Pb2Cs2Cl3Br3 (Cm), -0.8% (100) biaxial strain by DFT (LDA) => V/N 36 Å3/atom
PbGeSSe (Pmc21), -0.5% (010) biaxial strain by LAK (remark: doubtful: it relaxed to a cell whose proportions differ from the given one's by over 8%) => V/N 28 Å3/atom
Tl3Hf4 (P6/mmm) by PET-OMat-S (machine-learned potential) => V/N 23 Å3/atom
Al2Ti5C3 MAX phase, -3% (0001) biaxial strain by DFT-PBE => V/N 13 Å3/atom
orthorhombic BaCl2 (Pnma) by DFT (LDA) => V/N 27 Å3/atom [expt.: volume 29.24 Å³/atom (diffraction)]
AlYLa2O6 (P3m1) by DFT-PBE => V/N 14 Å3/atom
AlB2P3 (P3m1), uniaxial [0001] strain of +1% by DFT-PBE => V/N 15 Å3/atom
FeI2 (P-3m1), +1% uniaxial strain along [11-20] by r²SCAN+rVV10 => V/N 31 Å3/atom